DFT results

Zr6CuGa2 (space group No. 157), Sn replacing Ga, substitution level 1/12 by r²SCAN → lattice constant a 7.814 Å, lattice constant c 3.463 Å, mean distance from the doped site to its 9 nearest neighbours 3.008 Å, change in volume per atom 0.692 %
Mg3NiIn3Ge2 (space group No. 157) by r²SCAN → lattice constant a 7.200 Å, lattice constant c 3.955 Å
anti-ReO3-type sodium nitride by r²SCAN → lattice constant a 4.705 Å; vs experimental value: a = 4.725 Å (293 K, diffraction)
Nb5Ir7 (space group No. 25), Fe replacing Ir (site 5 of 5), substitution level 1/14 by r²SCAN → lattice constant a 2.827 Å, lattice constant b 13.69 Å, lattice constant c 4.819 Å, mean distance from the doped site to its 12 nearest neighbours 2.789 Å, change in volume per atom -0.253 %
Bi3InTe6 (space group No. 8), Zr replacing Bi (site 3 of 3), substitution level 1/9 by rVV10 → lattice constant a 7.711 Å, lattice constant b 4.440 Å, lattice constant c 20.55 Å, mean distance from the doped site to its 6 nearest neighbours 2.991 Å, change in volume per atom -1.432 %
Rh7In (space group Fm-3m) by r²SCAN → lattice constant a 7.713 Å
zirconium monotelluride (ZrTe), two-dimensional crystal by r²SCAN → lattice constant a 3.795 Å, height between the outermost atoms 4.303 Å
ordered Ga0.875Al0.125P0.25As0.75 (space group No. 160) by r²SCAN → lattice constant a 3.969 Å, lattice constant c 77.81 Å
HfTa2Ge2 (space group No. 127), Sb replacing Ge, substitution level 1/12 by r²SCAN → lattice constant a 7.014 Å, lattice constant c 3.531 Å, mean distance from the doped site to its 9 nearest neighbours 2.796 Å, change in volume per atom 1.716 %
BaMgAgGe2 (space group I-4m2), In substituting for Ge, 1 in 18 by r²SCAN → lattice constant a 4.591 Å, lattice constant c 11.33 Å, mean distance from the doped site to its 5 nearest neighbours 2.831 Å, change in volume per atom 1.080 %
cobalt(II) selenide (CoSe), S replacing Se in a sheet, substitution level 1/18 by r²SCAN → lattice constant a 3.696 Å, height between the outermost atoms 3.079 Å, mean distance from the doped site to its 4 nearest neighbours 2.122 Å, change in area per atom -0.548 %
YVO4 (space group C2/c), Pb substituting for V, 1 in 4 by r²SCAN → lattice constant a 7.309 Å, lattice constant b 11.19 Å, lattice constant c 5.159 Å, mean distance from the doped site to its 4 nearest neighbours 2.050 Å, change in volume per atom 4.556 %
C40 chromium disilicide (space group No. 180), Cd replacing Si, substitution level 1/18 by r²SCAN → lattice constant a 4.434 Å, lattice constant c 6.334 Å, mean distance from the doped site to its 10 nearest neighbours 2.602 Å, change in volume per atom 3.442 %
Sr6ZnBi2 (space group P31m) by r²SCAN → lattice constant a 8.904 Å, lattice constant c 5.088 Å
NbRh (space group No. 123), W replacing Nb, W doping level: 12.5% by r²SCAN → lattice constant a 2.839 Å, lattice constant c 3.851 Å, mean distance from the doped site to its 12 nearest neighbours 2.767 Å, change in volume per atom -0.715 %
Sc3GaO (space group No. 194) by r²SCAN → lattice constant a 6.126 Å, lattice constant c 5.100 Å
Hf2ZrN2 (space group No. 160), C replacing N (next to 3 Hf and 3 Zr), substitution level 1/14 by r²SCAN → lattice constant a 3.222 Å, lattice constant c 23.49 Å, mean distance from the doped site to its 6 nearest neighbours 2.277 Å, change in volume per atom 0.392 %
ordered Mg0.25Cd0.25Zn0.5O (space group No. 82), P replacing O, substitution level 1/16 by r²SCAN → lattice constant a 4.726 Å, lattice constant c 9.490 Å, mean distance from the doped site to its 4 nearest neighbours 2.338 Å, change in volume per atom 3.586 %
In2Al3BAs6 (space group No. 8), Ga replacing In (site 2 of 2), substitution level 1/6 by r²SCAN → lattice constant a 13.29 Å, lattice constant b 3.983 Å, lattice constant c 11.38 Å, mean distance from the doped site to its 4 nearest neighbours 2.453 Å, change in volume per atom -1.321 %
CuInSi2O6 (space group No. 146), Sb replacing Si (site 1 of 2), substitution level 1/8 by r²SCAN → lattice constant a 4.891 Å, change in volume per atom 5.018 %
NbW2ReSe8 (space group No. 44) by r²SCAN+D3(BJ) → lattice constant a 3.311 Å, lattice constant b 26.14 Å, lattice constant c 5.734 Å
Ag2Te3Mo3O16 (space group No. 5) by r²SCAN → lattice constant a 10.34 Å, lattice constant b 11.29 Å, lattice constant c 7.425 Å; vs experimental value: b = 11.296 Å (293 K, X-ray diffraction, on the paper's own axes)
TaPt12In3 (space group No. 123) by r²SCAN → lattice constant a 4.005 Å, lattice constant c 16.00 Å
Na2TlPO4 (space group No. 121) by r²SCAN → lattice constant a 5.614 Å, lattice constant c 7.344 Å